Simulation summary

[HSE06 hybrid DFT] Cu2Pd3 in R-3m: calculated band gap = 0.00 eV
[HSE06 hybrid DFT] cadmium hafnate in R3c, ordered, space group R3, 100% unlike pairs: calculated band gap = 4.05 eV
[r2SCAN meta-GGA] Ir2Ni in Cmcm: calculated band gap = 0.00 eV
[DFT (PBEsol)] HfNbO8Zr2 in I4/mmm (remark: doubtful: a missing or small moment may come from starting with too little spin, or none): calculated band gap = 0.00 eV
[WC] NNiZn in P4/mmm: calculated band gap = 0.00 eV
[HSE06 hybrid DFT] Au5Pt in P-62m: calculated band gap = 0.00 eV
[GW (G0W0 from PBE)] bcc ruthenium: calculated band gap = 0.00 eV; vs measured: Ru (P63/mmc): band gap 0 eV (a metal, no gap)
[HSE06+D3] 3R-indium monoselenide: calculated band gap = 1.22 eV; vs measured: band gap 1.22 eV (modulated reflectance at room temperature)
[PBEsol+D3] C7H9N in C2/c, at p = 3 GPa: calculated band gap = 3.22 eV
[HSE12s] CoMo6Ta2 in C2/m: calculated band gap = 0.00 eV
[DFT (PBEsol)] Ca2MgSbBi in Cmc21 (remark: doubtful: the gap is so narrow that the bands may be crossed or inverted): calculated band gap = 0.04 eV
[PBEsol+D3] AuCa2LaSe4 in Cmmm: calculated band gap = 0.80 eV
[GW (G0W0 from r²SCAN)] ClFPb, 2D slab: calculated band gap = 5.87 eV
[HSE06 hybrid DFT] baddeleyite-type TiO2 in P21/c, +3% uniaxial strain along [010], other dimensions held: calculated band gap = 3.86 eV; vs measured: unstrained TiO2 (anatase, I41/amd): band gap 3.2 eV (bulk)
[HSE06 hybrid DFT] ordered MgSb0.5As1.5 in Cmc2_1, at p = 2 GPa: calculated band gap = 1.19 eV
[HSE06+D3(BJ)] CH3F in P21/c: calculated band gap = 8.90 eV